Simulation summary

When ordered Ta$_{0.5}$Nb$_{0.5}$Se$_{0.5}$S$_{0.5}$Te in P3m1, No. 156 (SL with (m, n) = (1, 1)) is calculated with rVV10 (remark: doubtful: the average over energy may be far from the value at the Fermi level itself, and can even change the other way), the density of electronic states g(E) within roughly 0.4 eV on either side of the Fermi level is 0.732 states/eV per atom. When a free-standing 2D crystal of TaS$_{2}$ (bilayer, parallel stacking, S above subsurface S) is calculated with PBE+D3(BJ), the work function φ is 5.1 eV. We ran GFN1-xTB (tight binding) on CdPb$_{3}$Te$_{2}$Se$_{2}$ in P2$_{1}$/m, No. 11 (SL with (m, n) = (2, 2)) and found that its bulk modulus B$_{0}$ is 72 GPa. We ran r2SCAN on Al$_{2}$ScLaO$_{6}$ in P4/mmm, No. 123 (SL with (m, n) = (1, 1)) and found that its reciprocal of the direction-averaged inverse hole effective mass is 0.852 mₑ. We ran PBEsol on NbTaSrLi$_{2}$O$_{7}$ in P4/mmm, No. 123 (SL with (m, n) = (2, 2)) and found that its m$_{e}$* is 0.41 mₑ. We ran PBE on Ni$_{4}$PtCuFe$_{2}$ in P2/m, No. 10 (SL with (m, n) = (2, 2)) and found that its theoretical band gap E$_{g}$ is 0.0 eV. When LaLuO3 in P3m1 is calculated with PBE, the cell parameter a is 3.764 Å, the unit-cell edge length c is 5.996 Å, the density is 8.168 g cm⁻³, the average distance from each atom to its closest neighbor is 2.279 Å and the mean interatomic distance between lanthanum and its 7 nearest neighbouring atoms is 2.488 Å. Experiment gives WSeS (P3m1) an optical gap of 1.9 eV (film, 1 layer, 0 K, photoluminescence). When WSeS in P-6m2 (2 + 2 superlattice) is calculated with GW (G₀W₀@LDA), the theoretical band gap E$_{g}$ is 1.2 eV. We ran LDA on a sheet of GaSe (two layers, turned 180°, Se over Se) and found that its theoretical band gap E$_{g}$ is 1.8 eV. We ran MACE-MPA-0 (machine-learned potential) on ordered AgAl$_{0.5}$In$_{0.5}$Te$_{2}$ in P222$_{1}$, No. 17 (SL with (m, n) = (2, 2)) and found that its volume per atom is 33 Å^3/atom. When Pb$_{2}$TlKI$_{6}$ in Amm2, No. 38 (SL with (m, n) = (1, 1)) is calculated with LDA, the volume per atom is 38 Å^3/atom. We ran RPBE on Cd$_{3}$SSe$_{2}$ in Imm2, No. 44 and found that its m$_{e}$* is 0.10 mₑ.